| crystal | symmetry | case | functional | remark | result | observed |
|---|---|---|---|---|---|---|
| RuRhCo2 | Cm | +1% biaxial strain in the (010) plane | PBE | - | computed band gap 0.00 eV | - |
| SiGe | P3m1 | +2.4% uniaxial strain along [11-20] | PBE0 | - | computed Eg^dir 1.554 eV | - |
| Ge2PBr | - | sheet, +2.4% uniaxial strain along a shortest lattice vector, other dimensions held | PBE | - | orientationally averaged effective hole mass (harmonic average) 0.327 mₑ; energy relative to the unstrained structure 3.561 meV per atom; uniaxial membrane stress (negative in compression) 2.162 N/m | - |
| orthorhombic ordered Ga0.75Al0.25Sb | Pmm2 | - | mBJ | - | computed Eg^dir 1.085 eV | - |
| Br6Mg2Pb | - | 2D form | PBEsol | - | electron affinity χ 3.46 eV | - |
| rhombohedral C2LuNb | R-3m | - | PBE | - | density of states at the Fermi energy 0.166 states/eV per atom; average Fermi velocity 5.163 10⁵ m/s | - |
| hexagonal B3N2Sb | P63/mmc | - | MACE-MPA-0 (machine-learned potential) | doubtful: it includes the strain energy of another functional's geometry | formation enthalpy 1.58 eV/atom | - |
| cubic NiSi2 | Fm-3m | uniaxial strain ∥ [001]: +3% | LDA | - | volume per atom 12.9 Å³/atom | unstrained NiSi2 (Fm-3m): volume = 13.17 Å³/atom (diffraction) |
| WMo3O12 | Pm | -2.4% uniaxial strain along [100] | rev-vdW-DF2 | - | a-axis lattice constant 3.776 Å; cell length b 3.741 Å; lattice constant c 14.34 Å; volumetric mass density 5.441 g/cm³; mean nearest-neighbor separation 1.783 Å; shortest W nearest-neighbour distance 1.710 Å | - |
| orthorhombic InN3ScY | Cmmm | - | PBEsol | - | electron effective mass m* 0.26 mₑ | - |
| orthorhombic BaCl2 | - | (100) biaxial strain, ε∥ = +1.5%, ε⊥ = 0 | PBEsol | - | energy relative to the unstrained structure 2.739 meV per atom; mean in-plane stress (negative in compression) 1.036 GPa | - |
| orthorhombic C2HfN2Ti3 | Pmm2 | uniaxial strain ∥ [010]: -3% | PBEsol | - | a-axis lattice constant 3.090 Å; cell length b 4.188 Å; lattice constant c 6.198 Å; volumetric mass density 7.744 g/cm³; mean nearest-neighbor separation 2.094 Å; shortest C nearest-neighbour distance 2.094 Å | - |
| cubic CaO3Sb | Pm-3m | constrained to the SrSbO3 lattice | PBEsol | - | DOS within ~0.2 eV of EF 0.141 states/eV per atom | - |
| SbBr3 | C2/m | - | PBE+D3(BJ) | - | ω_max(Γ) of the simulation cell 193.6 1/cm | - |
| B2 AlSc | - | - | RPBE | - | computed band gap 0.00 eV | - |
| rhombohedral As2NiSn | R3m | - | PET-OMAD-S (machine-learned potential) | - | volume per atom 22.3 Å³/atom | - |
| tetragonal Al4Ni15 | P4/mmm | - | PBEsol | - | DOS within ~0.4 eV of EF 1.006 states/eV per atom; spin polarization ratio near the Fermi energy -28.93 %; maximum atom-resolved spin moment 0.561 Bohr magnetons | - |
| 2H-LiNbS2 | P63/mmc | - | r2SCAN | - | volume per atom 16.0 Å³/atom | volume = 15.49 Å³/atom (diffraction) |
| tetragonal ordered Mg0.75Zn0.25O | P4/mmm | - | PBEsol | - | formation enthalpy -2.42 eV/atom | - |
| Bi2GeS2Te2 | - | 2D form | HSE06 | doubtful | VBM depth below vacuum 5.94 eV | - |
| KRbVF6 | F-43m | - | PET-OMat-S (machine-learned potential) | - | volume per atom 21.5 Å³/atom | - |
| TiO2 | P6222 | - | PBEsol | - | static k value 8.1 | TiO2 (phase not stated): static permittivity = 85 (at 1 MHz) |
| Ag3Zn3CdSn | Pmm2 | - | PBE | doubtful | DOS within ~0.2 eV of EF 0.277 states/eV per atom | - |
| orthorhombic GeO8Si2Sn | Cmm2 | -1.6% isotropic strain within the (100) plane | rigid-ion Morse (force field) | - | energy relative to the unstrained structure 8.773 meV per atom; mean in-plane stress (negative in compression) -9.452 GPa | - |
| monoclinic BrMn2P | Cm | uniaxial strain ∥ [100]: -1% | PBE | - | computed band gap 0.00 eV | - |
| hexagonal Be3O4Pb | P-62c | - | MACE-MPA-0 (machine-learned potential) | without LO-TO splitting | maximum zone-center phonon frequency (no LO-TO splitting) 880 1/cm | - |
| tetragonal F2Mg | - | -3.6% isotropic strain within the (001) plane | PBEsol | - | (001) out-of-plane strain 2.619 % | - |
| orthorhombic In4Se3 | Pnnm | +2.4% isotropic strain within the (001) plane | PBE | doubtful: the gap is so narrow that the bands may be crossed or inverted | computed Eg^dir 0.134 eV | unstrained In4Se3 (Pnnm): band gap = 0.65 eV |
| monoclinic Fe3Li4O8Ti | C2/m | - | PBE+U | - | net magnetic moment μ 0.38 μB/atom | - |
| rhombohedral AlIn2O6Sc | R3 | - | PBEsol | - | volume per atom 11.2 Å³/atom | - |
| tetragonal ordered Hf0.5Ti0.5O2 | I-4m2 | +1% isotropic strain within the (001) plane | HSE06 | - | computed band gap 3.70 eV | Hf0.5Ti0.5O2 (orthorhombic, Pbcn): optical gap = 3.42 eV (film, annealed, indirect allowed transition, XPS Hf:Ti 0.38:0.62, optical absorption) |
| MoS4Sn | - | 2D form | PBE | - | E_vac − EF 5.76 eV | - |